First-principles data

K3RbMgAs2 [R3m] by GGA-PBEsol (remark: without LO-TO splitting) -> ω_max(Γ) 403 cm-1
AlLiMg2Te4 [I-42m, tetragonal], at p = 1.5 GPa by GGA-PBEsol (remark: without LO-TO splitting) -> ω_max(Γ) 336 cm-1
CoCN2 [P63/mmc], -1% biaxial strain in the (0001) plane by PET-OMAD-S (machine-learned potential) (remark: without LO-TO splitting) -> ω_max(Γ) 1903 cm-1
Al2Ga3InN6 [Cm, monoclinic] by PET-OMAD-S (machine-learned potential) (remark: without LO-TO splitting) -> ω_max(Γ) 738 cm-1
2H-SiC [P63mc], -3% uniaxial strain along [0001] by GGA-PBEsol (remark: without LO-TO splitting) -> ω_max(Γ) 875 cm-1 [lab value: unstrained SiC (3-layer polytype, F-43m): highest zone-centre phonon = 795 cm⁻¹ (Raman)]
Hf2Mo [Cmcm] by r²SCAN (remark: without LO-TO splitting) -> ω_max(Γ) 192 cm-1
Al3N2P [Imm2, orthorhombic] by r²SCAN (remark: without LO-TO splitting) -> ω_max(Γ) 665 cm-1
CsS2V [C2/c, monoclinic], ε_[010] = -3%, uniaxial by r²SCAN (remark: doubtful; without LO-TO splitting) -> ω_max(Γ) 463 cm-1
dhcp Pd [P63/mmc] by LDA+SOC (remark: without LO-TO splitting) -> ω_max(Γ) 240 cm-1
BaIrO6Pd [P312, trigonal], -2.4% (0001) biaxial strain by r²SCAN (remark: without LO-TO splitting) -> ω_max(Γ) 704 cm-1
In3Pd2 [P-3m1, trigonal], ε_[0001] = +2.4%, uniaxial by r²SCAN (remark: doubtful: the k-mesh, or the interpolation on it, may be too coarse; without LO-TO splitting) -> ω_max(Γ) 172 cm-1
B3CTi2Zr4 [C2, monoclinic], using the Hf2Zr4B3C cell parameters by PET-OMAD-S (machine-learned potential) (remark: without LO-TO splitting) -> ω_max(Γ) 519 cm-1
CaCuPdZn [R3m, rhombohedral] by PET-MAD-S 1.6 (machine-learned potential) (remark: without LO-TO splitting) -> ω_max(Γ) 220 cm-1
L12 TiPt3 [Pm-3m] by MEAM (force field) (remark: without LO-TO splitting) -> ω_max(Γ) 304 cm-1
hexagonal lithium peroxide [P63/mmc, hexagonal] by LDA (remark: without LO-TO splitting) -> ω_max(Γ) 848 cm-1 [lab value: highest zone-centre phonon = 788 cm⁻¹ (powder, Raman)]
GaHfZr [P4/nmm, tetragonal] by GGA-PBEsol (remark: without LO-TO splitting) -> ω_max(Γ) 206 cm-1
Au7Sn [Fm-3m, cubic] by HSE12s (remark: without LO-TO splitting) -> ω_max(Γ) 137 cm-1
AlCd2LiSe4 [I-4, tetragonal] by r²SCAN (remark: without LO-TO splitting) -> ω_max(Γ) 368 cm-1
SnGe3C6 [I-4m2] by MACE-MPA-0 (machine-learned potential) (remark: without LO-TO splitting) -> ω_max(Γ) 791 cm-1
PdPt2Sb2 [R-3m, rhombohedral], ε_[1-100] = +2%, uniaxial by GGA-PBEsol (remark: without LO-TO splitting) -> ω_max(Γ) 189 cm-1
barium metaphosphate [P-31m, trigonal] by r²SCAN (remark: without LO-TO splitting) -> ω_max(Γ) 912 cm-1
zircon scandium vanadate, at p = 6 GPa by r²SCAN (remark: without LO-TO splitting) -> ω_max(Γ) 971 cm-1 [lab value: ScVO4 (I41/amd) at ambient pressure: highest zone-centre phonon = 914.2 cm⁻¹ (powder, Raman)]
Y2SbSe [R-3m] by r²SCAN (remark: without LO-TO splitting) -> ω_max(Γ) 188 cm-1
GaIn4P2Sb3 [R3m, rhombohedral] by r²SCAN (remark: without LO-TO splitting) -> ω_max(Γ) 336 cm-1
Hf3N6V2Zr [P-6m2, hexagonal] by MACE-MPA-0 (machine-learned potential) (remark: without LO-TO splitting) -> ω_max(Γ) 566 cm-1
Au4GaMg4Sn3 [P-43m, cubic], using the Mg4Au4Al3Ga cell parameters by r²SCAN (remark: without LO-TO splitting) -> ω_max(Γ) 281 cm-1
HfIn2MgO6 [R3, rhombohedral] by SevenNet-l3i5 (machine-learned potential) (remark: without LO-TO splitting) -> ω_max(Γ) 635 cm-1
CuGe2MnY [I-4m2, tetragonal], ε_[110] = -1.5%, uniaxial by r²SCAN (remark: without LO-TO splitting) -> ω_max(Γ) 262 cm-1
In7Sn3 [C2/m, monoclinic] by GGA-PBEsol (remark: without LO-TO splitting) -> ω_max(Γ) 113 cm-1
InGa2Al2As5 [Cm] by GGA-PBEsol (remark: without LO-TO splitting) -> ω_max(Γ) 355 cm-1
CuNi3 [P4/mmm, tetragonal] by GGA-PBEsol (remark: without LO-TO splitting) -> ω_max(Γ) 298 cm-1
GeSiSn3 [R3m, rhombohedral], sheared by +5.4% between the [1-100] and [0001] axes by r²SCAN (remark: without LO-TO splitting) -> ω_max(Γ) 359 cm-1